With HSE06@PBE, we obtain for orthorhombic Al₂N₃Y (110) (Cmc2₁) (film 15.0 angstroms in thickness) an IP of 4.57 eV.
With PBEsol, we obtain for orthorhombic LiO₃Ta (010) (Cmcm) (film 11.3 angstroms in thickness) a surface formation energy of 3.14 J/m².
With PBEsol, we obtain for BiCl3 (Pm-3m) a V/N of 38.7 Å3/atom. Measurements on BiCl3 (Pna21) find a volume of 27.58 Å³/atom (diffraction).
Calculations on 3C-CSi (110) (F4̄3m) (slab thickness 4.6 Å, H-passivated) with r2SCAN yield a centre-to-centre vertical distance between the film's highest and lowest atoms other than hydrogen of 3.047 Å and a d_min (non-H atoms only) of 1.864 Å.
With PBEsol, we obtain for LiFe6Ge4 (R-3m) (remark: doubtful) a net spin moment of 0.97 Bohr magnetons per atom.
With r2SCAN, we obtain for tetragonal As₂Fe₂K (101) (I4/mmm) (film 7.2 angstroms in thickness) a net spin moment of 1.06 Bohr magnetons per atom.
Calculations on wurtzite CdTe (101̄0) (P6₃mc) (film 7.9 angstroms in thickness) with PBEsol yield an electron affinity (EA) of 3.88 eV. Experiment gives CdTe (F-43m) an electron affinity of 4.28 eV (p-type).
Calculations on α2-GaTi₃ (0001) (film 16.1 angstroms in thickness) with PBEsol yield a surface formation energy of 2.17 J/m².
Calculations on a 2D slab of monoclinic Se₃TeTiZr (Pm) (5 layers thick) with PBE+D3(BJ) (remark: doubtful: differences from other cells or methods may come from unequal k-meshes, smearings or other settings) yield a D(E) averaged from about 0.2 eV below to about 0.2 eV above E_F of 0.273 states/eV per atom.
With PBE+D3(BJ), we obtain for monoclinic GeSe₄Sn (P2/m) a mean interlayer spacing ⟨d⟩ of 5.929 Å.
Calculations on triclinic AsIn₂P (P1) with r2SCAN yield an a of 4.246 Å, a unit cell dimension b of 7.353 Å, a cell length c of 7.357 Å, a density of 5.146 g cm⁻³, an average nearest-neighbor distance of 2.579 Å and an average nearest-neighbor distance around In (CN = 4) of 2.601 Å.
With r2SCAN, we obtain for triclinic As₄BaCd₂O₁₄Sr (P1) (remark: doubtful: it includes the strain energy of another functional's geometry) a ΔH_f of -1.88 eV per atom.
With PBE, we obtain for CuAl2-type CrSb₂ (101) (film 4.3 angstroms in thickness) (remark: doubtful) a D(E) averaged from about 0.2 eV below to about 0.2 eV above E_F of 0.634 states/eV per atom and a spin polarization near the Fermi level of 35.55 %.
With SevenNet-l3i5 (machine-learned potential), we obtain for a Ti substitutional on Nb (Ti_{Nb}) in L21 AlNbRu₂ (1 of 8 replaced) a substitution energy of -0.72 eV.
With PBEsol, we obtain for a neutral F vacancy (V_{F}) (site 2 of 2) in hexagonal F₃MgRb (P6₃/mmc) (30-atom host supercell, chemical potentials taken from the elemental phases) a defect formation enthalpy ΔH_f of 6.81 eV.
With SevenNet-l3i5+D3(BJ) (machine-learned potential), we obtain for Ge substituting for Sn in 1T-SnSe2 (P-3m1) (1 in 9) a substitution energy of 0.69 eV.